Within SCAN, NbVB [P3m1] is found to have a calculated band-gap energy of 0.00 eV.
Within HSE06@PBE, zinc-blende ZnS [F-43m] is found to have a calculated band-gap energy of 3.41 eV. Experiment gives ZnS (F-43m) a band gap of 3.8 eV (cubic, single crystal).
B3 ZnO was studied in GW (G0W0 from PBE), where its calculated band-gap energy equals 1.80 eV. Experiment gives it a band gap of 3.27 eV (zinc blende).
Within r2SCAN+D3(BJ), half-Heusler LiZnN is found to have a calculated band-gap energy of 1.14 eV. Measurements on it find a band gap of 1.91 eV (at an unstated temperature).
Within GW (G0W0 from LDA), lithium fluoride (LiF) (biaxially strained by +1% in the (111) plane) is found to have a calculated band-gap energy of 13.86 eV. Experiment gives unstrained LiF (Fm-3m) an optical gap of 12.61 eV (at an unstated temperature).
Within HSE06@PBE, magnesium zinc oxide (MgZnO₂) [P6̄m2] (uniaxially strained by -2% along [11̄00]) is found to have a calculated band-gap energy of 3.04 eV. Experiment gives Mg0.5Zn0.5O (alloy) a band gap of 4.5 eV (film).
Within GW (G0W0 from PBE), antifluorite Na₂S [Fm3̄m] is found to have a calculated band-gap energy of 4.24 eV.
Within HSE06@PBE, Na2Te [Fm-3m] is found to have a calculated band-gap energy of 2.84 eV.
Within r²SCAN, intermetallic HfZn₃ [I4/mmm] (with the lattice vectors of HfAl₃) is found to have a calculated band-gap energy of 0.00 eV.
Within mBJ, yttrium tantalum oxide (YTaO₄) [I4₁/amd] is found to have a calculated band-gap energy of 5.83 eV. Experimentally, YTaO4 (phase not stated) has an optical gap of 5.1 eV (undoped, absorption and luminescence spectra).
Within r²SCAN, CaCN₂ [R3̄m] is found to have a calculated band-gap energy of 3.99 eV.
ZrO2 [P42/nmc] (at 5 GPa) was studied in HSEsol, where its calculated band-gap energy equals 5.67 eV. When ZrO2 (tetragonal, P42/nmc) at ambient pressure is measured, the band gap is 5.8 eV.
AlB₃N₄ [P4̄3m] was studied in GGA-PBE, where its calculated band-gap energy equals 3.60 eV.
Within PBE+D3(BJ), Al2NP [R3m] is found to have a calculated band-gap energy of 0.00 eV.
Within GW (G0W0 from PBE), lithium arsenide (Li₃As) [P6₃/mmc] (with the lattice vectors of Li₃P) is found to have a calculated band-gap energy of 1.19 eV.
Within GGA-PBE, fluorite-type PtGa₂ (strained +3.38% in shear between [110] and [001]) is found to have a calculated band-gap energy of 0.00 eV. As measured, unstrained PtGa2 (CaF2 type, Fm-3m) has a band gap of 0 eV (a metal, no gap).
ZrCu2Al [Fm-3m] (on the lattice of ZrPd2Al) was studied in r²SCAN, where its calculated band-gap energy equals 0.00 eV.
half-Heusler ScAuSn [F4̄3m] (under 0.5 GPa pressure) was studied in HSEsol, where its calculated band-gap energy equals 0.33 eV.
Within PW91, Pt (uniaxially strained by -1.6% along [110]) is found to have a calculated band-gap energy of 0.00 eV. Experiment gives unstrained Pt (Fm-3m) a band gap of 0 eV (a metal, no gap).
intermetallic NiAgIn₂ [Fm3̄m] was studied in revPBE, where its calculated band-gap energy equals 0.00 eV.
Within GGA-PBE, Cd₄Se₃S [P4̄3m] is found to have a calculated band-gap energy of 0.57 eV.
Within HSE06@PBE, InAl₂PAs₂ [P3m1] is found to have a calculated band-gap energy of 1.58 eV.
Within rSCAN, barium strontium oxide (BaSrO₂) [P4/mmm] is found to have a calculated band-gap energy of 2.50 eV.
AlSb [F-43m] (+0.5% biaxial strain in the (001) plane) was studied in PBE+D3, where its calculated band-gap energy equals 1.19 eV. Experimentally, unstrained AlSb (zincblende, F-43m) has a band gap of 1.62 eV.